Computed values

At the G₀W₀@r²SCAN level, NaCa3SbTe5 (Cm, #8) (start: r²SCAN) shows a least direct gap by G0W0 from r2SCAN of 2.35 eV and an excess of the least direct gap over the band gap by G0W0 from r2SCAN of 0.23 eV. According to G₀W₀@r²SCAN, the gallium sulfide GaS (R-3m, #166) has a least direct gap by G0W0 from r2SCAN of 2.91 eV and an excess of the least direct gap over the band gap by G0W0 from r2SCAN of 0.13 eV. In experiments on GaS (3-layer polytype, R-3m), the band gap is 2.55 eV (film, room-temperature photoluminescence).